Calculated properties

| Formula | Space group | Case | experiment | Theory | Volume [Å³/atom] |
|---|---|---|---|---|---|
| LiIr2Sn | Fm-3m | - | - | DFT (r2SCAN) | 14.6 |
| Be<sub>6</sub>Pd<sub>2</sub>B | Fm-3m | - | - | DFT (r2SCAN) | 9.5 |
| CsBS2 | Immm | - | - | r²SCAN+rVV10 | 29.6 |
| vanadium(III) oxyfluoride | Pnma | - | - | r²SCAN+U | 12.0 |
| IrMnNa<sub>2</sub>O<sub>6</sub> | R3 | - | - | DFT (r2SCAN) | 11.8 |
| Lu<sub>2</sub>I<sub>3</sub>Cl<sub>3</sub> | R32 | - | - | r²SCAN+rVV10 | 45.5 |
| GaZnSbTe | Pmm2 | - | - | r²SCAN+rVV10 | 28.3 |
| dinickel silicide | C2/m | NM calculation | Ni2Si (P63/mmc): volume = 10.22 Å³/atom (diffraction) | DFT (r2SCAN) | 10.7 |
| In<sub>2</sub>Ca<sub>3</sub>Si<sub>3</sub>O<sub>12</sub> | Ia-3d | - | volume = 11.74 Å³/atom (diffraction) | hybrid DFT (HSE06) | 11.8 |
| Pb<sub>5</sub>Br<sub>4</sub>F<sub>6</sub> | I4/mmm | - | - | DFT (r2SCAN) | 21.5 |
| Be1 Ho1 Ir2 Si1 | I4mm | - | - | DFT-PBE | 15.7 |
| NbKS<sub>2</sub> | P6<sub>3</sub>/mmc | - | volume = 19.65 Å³/atom (diffraction) | DFT-PBE | 20.3 |
| Cs2SrSnI6 | P4/mmm | - | - | r²SCAN+rVV10 | 49.2 |
| KCr3S5 | C2/m | - | - | DFT-PBE | 18.9 |
| F6 Fe1 Si1 | C2 | - | - | r²SCAN+U | 10.9 |
| WRu3Ga2 | P4/nmm | - | - | DFT (r2SCAN) | 13.9 |